WC run on cubic CdTe, +1% (001) biaxial strain finished: harmonic mean of the directional hole effective masses = 0.125 mₑ; vs observed: unstrained CdTe (F-43m): hole mass 0.63 m_e
DFT (PBEsol) run on strontium calcium telluride SrCa3Te4 (No. 221) finished: harmonic mean of the directional hole effective masses = 0.304 mₑ, GH = 24.40 GPa, VRH-averaged elastic modulus E = 60.62 GPa, highest Gamma-point phonon wavenumber of the calculated cell = 157.8 cm-1, ΔH_mix relative to SrTe (Fm-3m) and CaTe (Fm-3m) = 16.25 meV per atom, isotropic Poisson ratio (VRH) = 0.242
DFT-LDA run on zinc-blende InP (F-43m), at 2 GPa finished: harmonic mean of the directional hole effective masses = 0.132 mₑ, GH = 33.64 GPa, VRH-averaged elastic modulus E = 88.50 GPa, elastic constant C11 = 108.3 GPa, elastic constant C12 = 65.77 GPa; vs observed: InP (F-43m) at ambient pressure: hole mass 0.64 m_e (density-of-states), shear modulus 33 GPa, Young's modulus 89 GPa, C12 57.6 GPa (single crystal, 298 K); InP (zinc blende, F-43m) at ambient pressure: C11 102.2 GPa (300 K)
DFT-LDA run on InI (Cmcm), at 1 GPa finished: harmonic mean of the directional hole effective masses = 0.131 mₑ
mBJ run on β-SiC, under uniaxial strain of -1% in the [001] direction finished: harmonic mean of the directional hole effective masses = 0.506 mₑ; vs observed: unstrained SiC (3C, F-43m): hole mass 0.45 m_e
DFT (PBEsol) run on zinc telluride ZnTe (No. 216), under biaxial strain of -1.5% in the (110) plane, other dimensions fixed finished: harmonic mean of the directional hole effective masses = 0.192 mₑ, strain energy = 6.589 meV per atom; vs observed: unstrained ZnTe (zincblende, F-43m): hole mass 0.65 m_e
DFT (PBE) run on rock-salt LiF, under uniaxial strain of +0.5% in the [001] direction (remark: doubtful) finished: harmonic mean of the directional hole effective masses = 2.397 mₑ
DFT (PBEsol) run on antifluorite Li2O, at 2.5 GPa (remark: doubtful) finished: harmonic mean of the directional hole effective masses = 1.333 mₑ
PBE+SOC run on YScAlN3 (P3m1) finished: harmonic mean of the directional hole effective masses = 0.429 mₑ
DFT (PBEsol) run on indium gallium nitride In2GaN3 (No. 71) finished: harmonic mean of the directional hole effective masses = 0.642 mₑ, GH = 109.8 GPa, VRH-averaged elastic modulus E = 275.9 GPa, isotropic Poisson ratio (VRH) = 0.257, longitudinal sound velocity vl (polycrystalline) = 6.411 km s⁻¹
DFT (PBE) run on scandium indium nitride ScInN2 (No. 166) finished: harmonic mean of the directional hole effective masses = 0.415 mₑ
PBE+D3 run on rock-salt NaF (No. 225) finished: harmonic mean of the directional hole effective masses = 2.417 mₑ
AM05 run on Na2Te (Fm-3m), at 6 GPa (remark: doubtful) finished: harmonic mean of the directional hole effective masses = 0.620 mₑ
DFT (PBEsol) run on ZrSiC2 (No. 156), under uniaxial strain of -1.2% in the [11-20] direction finished: harmonic mean of the directional hole effective masses = 0.283 mₑ, GH = 49.88 GPa, VRH-averaged elastic modulus E = 136.2 GPa, strain energy = 1.190 meV per atom, tension-positive uniaxial stress = -2.373 GPa
DFT-LDA run on tetragonal ZrO2 (remark: doubtful) finished: harmonic mean of the directional hole effective masses = 1.843 mₑ
DFT (PBE) run on zinc-blende BP (F-43m), -0.75% biaxial strain in the (110) plane finished: harmonic mean of the directional hole effective masses = 0.282 mₑ, strain energy = 2.063 meV per atom, average in-plane stress (tensile positive) = -3.298 GPa
DFT (PBEsol) run on magnesium zinc oxide MgZnO2 (No. 187), -2% (0001) biaxial strain finished: harmonic mean of the directional hole effective masses = 1.003 mₑ, GH = 49.07 GPa, VRH-averaged elastic modulus E = 133.2 GPa, elastic constant C11 = 231.7 GPa, elastic constant C12 = 180.5 GPa
revTPSS run on magnesium zinc selenide MgZnSe2 (No. 156), -1.5% (0001) biaxial strain finished: harmonic mean of the directional hole effective masses = 0.371 mₑ, strain energy = 4.696 meV per atom, average in-plane stress (tensile positive) = -1.492 GPa
DFT-LDA run on 1T-SnS2, +2% (0001) biaxial strain finished: harmonic mean of the directional hole effective masses = 0.346 mₑ
DFT-LDA run on InAl2P2As (I-4m2) finished: harmonic mean of the directional hole effective masses = 0.231 mₑ
r²SCAN+D3(BJ) run on NaCl-type BaS, -1% (001) biaxial strain finished: harmonic mean of the directional hole effective masses = 0.582 mₑ, strain energy = 2.862 meV per atom, average in-plane stress (tensile positive) = -1.260 GPa
DFT (PBEsol) run on lithium barium arsenide LiBaAs (No. 187), at 1.5 GPa finished: harmonic mean of the directional hole effective masses = 0.124 mₑ
SCAN run on cuprite (Cu2O), -1% (001) biaxial strain finished: harmonic mean of the directional hole effective masses = 0.431 mₑ, strain energy = 0.224 meV per atom, average in-plane stress (tensile positive) = -0.284 GPa; vs observed: unstrained Cu2O (cuprite, Pn-3m): hole mass 0.575 m_e (time-resolved cyclotron resonance)
DFT (PBEsol) run on calcite-type MgCO3, +1% (0001) biaxial strain finished: harmonic mean of the directional hole effective masses = 3.065 mₑ, strain energy = 1.408 meV per atom, average in-plane stress (tensile positive) = 2.750 GPa